First-principles data

formula	space group	case	theory	remark	result	measured
ZrSi6C3Ge4	Cm	-	PBEsol	-	mean distance d_avg of the 3 nearest atoms from the Zr site 2.735 Å	-
TiNb2CoCu6	P4mm	-	AM05	-	volume per atom 12.9 Å³/atom	-
Ba4SiCl4	C2/m	-	HSE06	-	computed minimum direct energy gap 0.789 eV	-
Sc4ZrSe	C2/c	-	PBEsol	-	DOS within ~0.4 eV of EF 1.073 states/eV per atom	-
Ag9Cu3Sn4	Pm	under biaxial strain of -4.5% in the (010) plane	r2SCAN	-	lattice parameter a 5.760 Å; unit-cell parameter b 4.921 Å; unit cell dimension c 9.638 Å; ρ 9.947 g cm⁻³; mean nearest-neighbour distance 2.743 Å; shortest bond length from Ag to its first coordination sphere 2.687 Å	-
CrCo5Cu2	I4/mmm	-	PBEsol	doubtful	lowest zone-center optical phonon frequency (negative if imaginary) 158.4 cm-1	-
K2GaH5	P4/mmm	-	r2SCAN	doubtful: two programs disagree under PBEsol	volume per atom 15.3 Å³/atom	-
MgRuCo2C	P4/mmm	under biaxial strain of +3% in the (001) plane	PBEsol+DMFT	-	largest long-lived d-shell local moment in the paramagnetic state 0.683 μ_B; highest instantaneous on-site magnetic moment of the d electrons 1.520 μ_B; quasiparticle mass renormalisation 2.208	-
Zn3AsCl3	Pm	-	HSE06	-	computed band gap Eg 2.04 eV	-
potassium hexafluoroaluminate	I4/m	-	G0W0+BSE	-	lowest direct exciton binding energy 1.773 eV; RI at 589 nm (incl. excitons) 1.380	K3AlF6 (I41/a): refractive index 1.377 (at 589 nm)
hexagonal Mg2Ni	P6_222	-	EAM (force field)	doubtful: it relaxed to a cell whose proportions differ from the given one's by over 8%	volume per atom 19.2 Å³/atom	volume 17.25 Å³/atom (diffraction)
cubic CaNbO3	-	-	optB88-vdW	-	volume per atom 12.9 Å³/atom	-
RaSrSTe	R3m	-	r2SCAN	-	bulk modulus K 37 GPa	-
TaNb6WC4	P3m1	-	r2SCAN	-	formation enthalpy -0.57 eV atom⁻¹	-
O1-NiO2	P-3m1	+1.12% shear strain between [11-20] and [1-100]	r2SCAN+rVV10	doubtful	me* 0.76 m₀	-
Mg4La2PtAg	Amm2	-	HSE06	-	elastic Debye temperature θD 241.9 K	-
ordered Ga0.2Al0.8As	I-4m2	-	MACE-MPA-0 (machine-learned potential)	-	formation enthalpy -0.46 eV atom⁻¹	-
ScNbRu	Pmmm	-	r2SCAN	-	volume per atom 17.3 Å³/atom	-
manganese sulfide	R-3m	with the lattice vectors of MnSe	r2SCAN+rVV10	-	computed band gap Eg 2.06 eV	-
Fe2P2O7	C2/m	-	TPSS	-	max. atomic spin moment ms 3.625 μ_B	-
Ni5CuAl4	P4/mmm	-	revTPSS	-	DOS within ~0.2 eV of EF 0.459 states/eV per atom	-
CoNi3	P-6m2	under biaxial strain of +1% in the (0001) plane	CHGNet 0.3.0 (machine-learned potential)	-	ΔE vs. the undeformed cell 2.168 meV/atom; half-trace of the in-plane stress tensor (compression negative) 3.094 GPa	-
Mg2Hg3SSe4	R3m	-	r2SCAN	-	computed minimum direct energy gap 0.172 eV	-
LiCdInSe3	Cm	-	HSE06	-	me* 0.18 m₀	-